According to PBEsol, hexagonal Zn6CdZr2 (P6/mmm) has a lowest zone-center optical phonon frequency (negative if imaginary) of 80.51 1/cm.

At the r2SCAN level, orthorhombic Bi2GeO5 (Cmc21) ((100)-plane biaxial strain: +1.5%) shows a lowest zone-center optical phonon frequency (negative if imaginary) of 60.09 1/cm, a relative permittivity εr (electronic contribution, averaged over directions) of 4.782 and a mean long-wavelength refractive index of 2.187.

In experiments on NiMn (P4/mmm), the volume is 11.89 Å³/atom (diffraction). At the PBEsol level, orthorhombic NiMn (Cmmm) (remark: doubtful) shows a mean atomic volume of 11 Å³ per atom.

According to PBEsol, monoclinic ScAlGe2O7 (C2) has a Voigt–Reuss–Hill shear modulus of 38.81 GPa, a VRH Young's modulus of 107.3 GPa, a Poisson's ratio from the Hill-averaged bulk and shear moduli of 0.383, a polycrystalline longitudinal sound velocity of 6.831 km/s and an aggregate shear-wave velocity VS of 2.974 km/s.

At the PBEsol level, rhombohedral HgMn3Te4 (R3m) (remark: not the ground state) shows a maximum spin magnetic moment on a single atom of 4.428 Bohr magnetons.

According to PBEsol, orthorhombic Al5As3O3 (Pmm2) has a Voigt–Reuss–Hill shear modulus of 31.06 GPa, a VRH Young's modulus of 81.81 GPa, a Poisson's ratio from the Hill-averaged bulk and shear moduli of 0.317, a polycrystalline longitudinal sound velocity of 6.008 km/s, an aggregate shear-wave velocity VS of 3.110 km/s and a Debye temperature (elastic) of 387.3 K.

According to PET-OMat-S+D3(BJ) (machine-learned potential), orthorhombic BiZnI (Cmcm) has a K0 of 21 GPa.

According to HSE06, trigonal Sn2CuPd2 (P-3m1) has a calculated bandgap of 0.0 eV.